Simulation summary

According to TASK, potassium bifluoride (KHF₂) (space group P6₃/mmc, hexagonal) has an average electron effective mass of 0.72 m₀.
According to DFT-LDA, MnP-type vanadium monosulfide (uniaxial [100] strain of +0.8%) has a D(E) averaged from about 0.2 eV below to about 0.2 eV above EF of 0.951 states/eV per atom.
According to DFT (PBEsol), molybdenum diarsenide (MoAs₂) (space group Cmc2₁, orthorhombic) (+2% (001) biaxial strain, out-of-plane dimension fixed) has a D(E) averaged from about 0.2 eV below to about 0.2 eV above EF of 0.217 states/eV per atom, a total energy per atom referenced to zero strain of 14.90 meV atom⁻¹ and a half-trace of the in-plane stress tensor (compression negative) of 6.932 GPa.
At the DFT (PBEsol) level, Hg₂Zn₂SSe₃ (space group R3m, rhombohedral) shows a cell volume per atom of 24.7 Å^3/atom.
At the DFT (PBEsol) level, TiMnIrNi (space group P4₂/mmc, tetragonal) (lattice fixed to that of TiMnIrRu) shows a magnetic moment per atom of 0.97 μ_B/atom.
At the GAM level, YTiGe (space group P4/nmm) shows a ΔHf of -0.51 eV atom⁻¹.
At the r2SCAN+rVV10 level, beta-silicon nitride shows a directional harmonic mean hole mass ⟨1/mh*⟩⁻¹ of 1.002 m₀.
Measurements on unstrained Si (phase not stated) find a hole mass of 0.16 m_e (smallest effective mass). At the DFT (PBEsol) level, silicon (Si) (space group C2/m, monoclinic) (under biaxial strain of +2.4% in the (010) plane) shows a directional harmonic mean hole mass ⟨1/mh*⟩⁻¹ of 0.247 m₀, a total energy per atom referenced to zero strain of 13.78 meV atom⁻¹ and a half-trace of the in-plane stress tensor (compression negative) of 4.309 GPa.
According to DFT (PBEsol), TiNbO₄ (space group I4̄m2, tetragonal) ([100], [001] shear strain component = +2.25%) has a D(E) averaged from about 0.2 eV below to about 0.2 eV above EF of 0.628 states/eV per atom, an electron spin polarization in an energy window around EF of 52.29 %, a largest atomic spin magnetic moment of 0.392 μ_B, a total energy per atom referenced to zero strain of 0.561 meV atom⁻¹ and a shear stress component of 0.649 GPa.
Experimentally, unstrained CoFe (phase not stated) has a band gap of 0 eV (metallic, no gap). According to PBEsol+SOC, B2 CoFe (uniaxial [001] strain of -0.8%) has a computed Eg of 0.00 eV.
According to vdW-DF, ZrNi₂Si₂ (space group I4/mmm, tetragonal) (under biaxial strain of +2% in the (001) plane) has a D(E) averaged from about 0.2 eV below to about 0.2 eV above EF of 0.536 states/eV per atom.
According to r2SCAN meta-GGA, Pt2Al (space group Pnma) (+2.4% biaxial strain in the (010) plane) has a D(E) averaged from about 0.4 eV below to about 0.4 eV above EF of 0.353 states/eV per atom and a half-trace of the in-plane stress tensor (compression negative) of 5.591 GPa.
According to HSE06 hybrid DFT, LiC2Se2 (space group C2/m) has a cell volume per atom of 21.7 Å^3/atom.
According to DFT (PBEsol), In₃Ba₂SrAsSb₂ (space group Amm2, orthorhombic) has a ΔHf of -0.65 eV atom⁻¹.
According to DFT (PBEsol), V2CrIr9 (space group P4/mmm) has an elastic tensor component C13 of 232.2 GPa, an elastic tensor component C33 of 588.8 GPa, an elastic tensor component C44 of 288.1 GPa, a largest atomic spin magnetic moment of 1.510 μ_B, a Hill-averaged Poisson ratio of 0.224 and a polycrystalline P-wave velocity of 5.902 km s⁻¹.
At the DFT-LDA level, SrCuSeF (space group P4/nmm, tetragonal) shows an elastic tensor component C33 of 94.19 GPa, an elastic tensor component C44 of 33.75 GPa, a Hill-averaged Poisson ratio of 0.313, a polycrystalline P-wave velocity of 4.461 km s⁻¹, a transverse elastic wave velocity in the polycrystal of 2.326 km s⁻¹ and a θD^el of 302.3 K.
At the HSE06 hybrid DFT level, Cu7Cd (space group Fm-3m) (at 5 GPa) shows a computed Eg of 0.00 eV.
According to DFT-LDA, Ba₂OsCoO₆ (space group Fm3̄m, cubic) (remark: not the ground state) has a magnetic moment per atom of 0.39 μ_B/atom.
At the vdW-DF-cx level, FeCu₂Al₄ (space group R3̄m, rhombohedral) (R3̄m site ordering, fraction of unlike pairs = 50%) (remark: doubtful: it includes the strain energy of another functional's geometry) shows a ΔHf of -0.19 eV atom⁻¹.
According to PET-MAD-S 1.6 (machine-learned potential), MgRuGa (space group Amm2, orthorhombic) (remark: without LO-TO splitting) has a highest-frequency Γ mode without LO–TO splitting of 358 cm^-1.
At the PET-MAD-S 1.6+D3(BJ) (machine-learned potential) level, scandium oxyiodide (ScOI) (space group C2/m, monoclinic) (-3% (100) biaxial strain, out-of-plane dimension fixed) shows a total energy per atom referenced to zero strain of 21.82 meV atom⁻¹ and a half-trace of the in-plane stress tensor (compression negative) of -5.662 GPa.
In the lab, GaP (P63mc) shows a = 3.842, c = 6.335 Å (nanostructure, synchrotron X-ray diffraction). In the lab, GaP (zincblende, F-43m) at ambient pressure shows a density of 4138 kg/m³ (298 K). According to HSE06 hybrid DFT, hexagonal gallium phosphide (pressure: 6 GPa) has a unit-cell edge length a of 3.770 Å, a cell parameter along the c axis of 6.220 Å, a ρ of 4.368 g/cm³, a mean nearest-neighbor separation of 2.314 Å, a shortest P nearest-neighbour distance of 2.314 Å and a longest P bond length in the first coordination shell of 2.324 Å.
According to r2SCAN-L, beta-cobalt aluminide has a D(E) averaged from about 0.2 eV below to about 0.2 eV above EF of 0.437 states/eV per atom and a Fermi velocity averaged over the Fermi surface of 2.750 10⁵ m/s.
According to DFT (PBEsol), CaInAsSe (space group R3m, rhombohedral) has a ΔHf of -0.86 eV atom⁻¹.
According to r2SCAN meta-GGA, SnTe2 (space group P63mc) (remark: doubtful: it includes the strain energy of another functional's geometry) has a ΔHf of -0.13 eV atom⁻¹.
According to SevenNet-l3i5 (machine-learned potential), Cd₃MgS₄ (space group R3̄m, rhombohedral) has a cell volume per atom of 20.2 Å^3/atom.
According to PBEsol+D3(BJ)-ATM, SrGeF6 (space group Fm-3m) (remark: without LO-TO splitting) has a highest-frequency Γ mode without LO–TO splitting of 642 cm^-1.
At the DFT (PBEsol) level, YbBiO₂ (space group R3̄m, rhombohedral) shows a D(E) averaged from about 0.2 eV below to about 0.2 eV above EF of 0.276 states/eV per atom and a Fermi velocity averaged over the Fermi surface of 5.359 10⁵ m/s.
When ZnSe (F-43m) is measured, the band gap is 2.6 eV (300 K). At the mBJ level, zinc selenide (ZnSe) (space group P4₂/mnm, tetragonal) shows a computed Eg of 2.94 eV.
At the DFT (PBEsol) level, HfPdCo (space group I4mm) shows a polycrystalline P-wave velocity of 4.307 km s⁻¹, a transverse elastic wave velocity in the polycrystal of 1.931 km s⁻¹ and a θD^el of 262.3 K.
Experimentally, PbMoO4 (I41/a) has a shear modulus of 24.45 GPa (298 K, Hill average from single-crystal elastic constants, ultrasonic pulse) and a Young's modulus of 66 GPa. According to PET-MAD-S 1.6 (machine-learned potential), lead molybdate (PbMoO₄) (space group I4₁/amd, tetragonal) has an isotropic shear modulus μ (Hill approximation) of 16.61 GPa, an E_Hill of 46.10 GPa, an elastic tensor component C11 of 110.0 GPa, an elastic tensor component C12 of 35.01 GPa, an elastic tensor component C13 of 47.04 GPa and an elastic tensor component C33 of 145.7 GPa.
At the PET-OMAD-S (machine-learned potential) level, Al₅P₂AsSb₂ (space group Imm2, orthorhombic) shows a bulk modulus B0 of 65 GPa.